## La3Ru2NiSn3 in P-62m
SG4 results
volume: 21.7 A^3/atom

## WCo2Ni in P4/mmm, uniaxial ε_[001] = +2.4%, ε⊥ = 0
SevenNet-0 (machine-learned potential) results
total energy per atom referenced to zero strain: 7.066 meV/atom
stress along the uniaxial loading direction (positive for tension): 7.808 GPa

## Be4Mg2SeTe5 in Cm, under 2 GPa
DFT-PBEsol results
remark: doubtful
hole eff. mass (directional harmonic avg.): 0.378 m_0

## CoNi5Te8 in F-43m
SevenNet-l3i5 (machine-learned potential) results
frequency of the lowest Γ-point optical mode (negative values denote imaginary frequencies): 48.89 cm-1

## FeCo2Ga4 in I4/mmm, (001) in-plane biaxial strain of -2.4%
DFT-PBEsol results
remark: doubtful
DOS near EF (about ±0.2 eV): 0.552 states/eV per atom
direction-averaged in-plane stress σip (positive for tension): -4.967 GPa

## KLiCd3O4 in Cm
GW (G0W0 from r2SCAN) results
theoretical band gap: 1.87 eV

## Cd2PbS3 in I4/mmm, using the Cd2HgS3 cell parameters
DFT-r2SCAN results
average nearest-neighbour interatomic distance: 2.682 Å
average of the 6 shortest interatomic distances from the Pb site: 2.776 Å

## VCo4Ga3 in Cmmm, 42% unlike-species pairs, Cmmm ordering
PET-OMat-S (machine-learned potential) results
bulk elastic modulus: 168 GPa

## CaCuOSe in P4/nmm
DFT (LDA) results
DOS near EF (about ±0.2 eV): 0.865 states/eV per atom

## Hf3Zr2TiPd6 in Cmm2
r2SCAN+D3(BJ) results
remark: doubtful: it includes the strain energy of another functional's geometry
ΔHf: -0.60 eV atom⁻¹

## CoPtNi2Al4 in P4mm
DFT-HSE06 results
DOS near EF (about ±0.2 eV): 0.283 states/eV per atom
spin polarization ratio near the Fermi energy: -4.86 %
largest atomic spin magnetic moment: 1.359 Bohr magnetons

## alpha-zinc pyrovanadate, under 4.5 GPa
DFT-PBEsol results
hole eff. mass (directional harmonic avg.): 2.504 m_0

## IrAl2BiO8 in Cmmm
DFT-r2SCAN results
ΔHf: -1.88 eV atom⁻¹

## neon in Im-3m, (001) in-plane biaxial strain of +3%
HSE06+D3 results
remark: doubtful: two programs disagree under rVV10
average nearest-neighbour interatomic distance: 2.872 Å
minimum first-shell coordination distance d_min of Ne: 2.872 Å
d_max from Ne to its first coordination shell: 2.872 Å
perpendicular strain ε⊥ along the (001) normal: -5.674 %

## Rh3Ga in Fm-3m
DFT (LDA) results
remark: doubtful
volume: 13.6 A^3/atom

## In4Pd6SnPb in C2/m
DFT-r2SCAN results
ΔHf: -0.45 eV atom⁻¹

## Mn2N in Pnnm
DFT-PBEsol results
net magnetic moment μ: 1.20 μB/atom

## Sr4AsBr5 in C2/m
DD-r2SCANH results
theoretical band gap: 3.65 eV

## InAl3As3Bi in Amm2
mBJ results
electron band mass: 0.11 m_0

## In5GaP3As3 in Cm
DFT-r2SCAN results
ΔHf: -0.38 eV atom⁻¹

## Fe3Co4Ga in P4/mmm
MACE-MPA-0 (machine-learned potential) results
remark: without LO-TO splitting
highest-frequency Γ mode without LO–TO splitting: 275 cm-1

## Cd2WNbN4 in P-6m2
DFT (LDA) results
volume: 11.2 A^3/atom

## Sc3GaN2 in P63/mmc
PET-OMat-S (machine-learned potential) results
bulk elastic modulus: 120 GPa

## Sn7Ge5 in Cm
GFN1-xTB (tight binding) results
remark: doubtful: it relaxed to a cell whose proportions differ from the given one's by over 8%
volume: 20.3 A^3/atom

## CuMoO4-III in P-1, +2% biaxial strain in the (001) plane
DFT-PBEsol results
remark: doubtful
total energy per atom referenced to zero strain: 4.479 meV/atom
direction-averaged in-plane stress σip (positive for tension): 3.830 GPa

## YCo3 in R-3m
SevenNet-l3i5 (machine-learned potential) results
volume: 14.5 A^3/atom
expt.: volume 14.77 Å³/atom (diffraction)

## Sr2Pd3CuBi4 in P-4m2, ε_[100] = -1.6%, uniaxial
HISS results
remark: doubtful
total energy per atom referenced to zero strain: 0.523 meV/atom

## spinel cobalt ferrite in Fd-3m, under 3 GPa
DFT-PBEsol results
largest atomic spin magnetic moment: 2.181 Bohr magnetons

## VRe2 in Fd-3m
PBEsol+SOC results
remark: doubtful
theoretical band gap: 0.00 eV

## Ag7AuCd2Sb in Cm, using the Ag7AuGa2Sb cell parameters
DFT-HSE06 results
theoretical band gap: 0.00 eV

## Fe3SnCd2 in P4/mmm
DFT-PBEsol results
net magnetic moment μ: 1.08 μB/atom

## barium indate in Ima2
DFT-PBEsol results
remark: doubtful
hole eff. mass (directional harmonic avg.): 0.714 m_0